Calculated properties

| Formula | Symmetry | System | Theory | Remark | Bulk modulus B [GPa] | experiment |
|---|---|---|---|---|---|---|
| L12 Pt3Ga | Pm-3m | - | DFT-PBEsol | - | 250 | - |
| ordered Cd0.75Hg0.25Se | P-43m | - | DFT (LDA) | - | 56 | - |
| LiAsO3 | R-3c | - | DFT-PBEsol | - | 46 | - |
| Cu3Au-type Pt3Pb | - | - | optB88-vdW | - | 176 | - |
| AgZnAs | F-43m | - | SevenNet-l3i5 (machine-learned potential) | - | 67 | - |
| rock-salt HfN | Fm-3m | - | DFT-PBE | - | 272 | bulk modulus = 306 GPa (rock salt) |
| h-WO3 | P6/mmm | - | BLYP | - | 171 | WO3 (P21/c): bulk modulus = 27 GPa |
| YIn2N3 | P-3m1 | - | PET-OMAD-S (machine-learned potential) | - | 161 | - |
| Hf2SnGeO8 | Cmmm | - | MACE-MPA-0 (machine-learned potential) | - | 188 | - |
| Pt | Fm-3m | - | DFT-PBE | - | 251 | bulk modulus = 277 GPa (isothermal) |
| TiIn3N4 | Pm-3m | - | GFN1-xTB (tight binding) | - | 117 | - |
| δ-WN | P-6m2 | - | CHGNet 0.3.0 (machine-learned potential) | - | 340 | bulk modulus = 383 GPa |
| rock-salt RbI | Fm-3m | external pressure of 1 GPa | MACE-MPA-0+D3(BJ) (machine-learned potential) | - | 17 | RbI (Fm-3m) at ambient pressure: bulk modulus = 10.6 GPa (300 K) |
| InGa5P3As3 | Pm | - | MACE-MPA-0 (machine-learned potential) | - | 71 | - |
| TaWCN | P3m1 | - | PET-OMAD-S (machine-learned potential) | - | 341 | - |
| WNbAl10 | P312 | - | SevenNet-l3i5 (machine-learned potential) | - | 119 | - |
| SnSi4Ge5 | Cm | - | DFT-PBE | - | 66 | - |
| NiRu2Zn | P4/mmm | - | DFT-PBEsol | - | 243 | - |
| InAgO | Cmme | - | SevenNet-l3i5 (machine-learned potential) | doubtful: it relaxed to a cell whose proportions differ from the given one's by over 8% | 48 | - |
| Sc2MgCdIn2O8 | Pm | - | MACE-MPA-0 (machine-learned potential) | - | 117 | - |
| Cd3Zn3SSe5 | P3m1 | - | Stillinger-Weber (force field) | - | 63 | - |
| YScN2 | P4/mmm | - | WC | - | 181 | - |
| Ga6SbBi5 | Cm | - | PET-MAD-S 1.6 (machine-learned potential) | - | 43 | - |
| Ta2AsP | Imm2 | - | PET-OMat-S (machine-learned potential) | - | 190 | - |